Computed values

At the r2SCAN+U+rVV10 level, orthorhombic TlMnCl3 (Pnma) shows a mean atomic volume of 24.6 Å³/atom. According to r2SCAN+U, monoclinic CsLaFe2O5 (P2_1/c) has a mean atomic volume of 15.4 Å³/atom. According to r2SCAN meta-GGA, CsKPtP2 (Cmcm) has a mean atomic volume of 28.6 Å³/atom. In the lab, NaPF6 (Fm-3m) shows a volume of 13.79 Å³/atom (diffraction). According to HSE06 hybrid DFT, rhombohedral NaPF6 (R-3m) has a mean atomic volume of 12.3 Å³/atom. According to r2SCAN meta-GGA, VWC2 (P3m1) has a mean atomic volume of 9.7 Å³/atom. According to r2SCAN meta-GGA, monoclinic ReOF2 (Cc) has a mean atomic volume of 13.4 Å³/atom. According to HSE06 hybrid DFT, monoclinic CdB2O4 (C2) has a mean atomic volume of 10.9 Å³/atom. According to r2SCAN+rVV10, Se8IBr (P1) has a mean atomic volume of 29.3 Å³/atom. At the r2SCAN meta-GGA level, Ca2NiSi2 (C2/m) shows a mean atomic volume of 20.1 Å³/atom. At the r2SCAN+rVV10 level, rhombohedral Ra2MgMoO6 (R-3m) shows a mean atomic volume of 14.2 Å³/atom. At the r2SCAN meta-GGA level, monoclinic Cs2SiTe3 (C2/m) shows a mean atomic volume of 46.1 Å³/atom. In experiments on ScOF (P21/c), the volume is 11.46 Å³/atom (diffraction). At the rev-vdW-DF2 level, ScOF (Pmmn) shows a mean atomic volume of 11.9 Å³/atom. According to r2SCAN+U, BaMnF3 (Pm-3m) has a mean atomic volume of 17.3 Å³/atom. According to r2SCAN+D4, I2O5 (Cc) has a mean atomic volume of 16.3 Å³/atom. According to r2SCAN+rVV10, monoclinic CaTl2Pb2 (C2/m) has a mean atomic volume of 29.0 Å³/atom. Experiment gives Ca3WO6 (P21/c) a volume of 12.91 Å³/atom (diffraction). At the r2SCAN+U level, rhombohedral Ca3WO6 (R-3c) shows a mean atomic volume of 13.6 Å³/atom. According to r2SCAN meta-GGA, monoclinic LiBe2AlF8 (C2/m) has a mean atomic volume of 10.8 Å³/atom. At the DFT (PBE) level, hexagonal NbNi3B4 (P6_3/m) shows a mean atomic volume of 9.1 Å³/atom. According to DFT (PBE), monoclinic ReGa2Ge (P2_1/c) (treated as non-magnetic) has a mean atomic volume of 18.7 Å³/atom. At the r2SCAN meta-GGA level, hexagonal SrMgPd3Si (P-6m2) shows a mean atomic volume of 18.6 Å³/atom. At the r2SCAN+U level, rhombohedral Na2Mn3F12 (R3) shows a mean atomic volume of 13.3 Å³/atom. According to r2SCAN meta-GGA, Hf3Zr4Co2B10 (Cmmm) (no spin) has a mean atomic volume of 11.3 Å³/atom. At the r2SCAN+rVV10 level, trigonal RbBi2F7 (P-3m1) shows a mean atomic volume of 15.2 Å³/atom. At the r2SCAN+rVV10 level, cubic Tl2TiCl6 (Fm-3m) shows a mean atomic volume of 25.4 Å³/atom.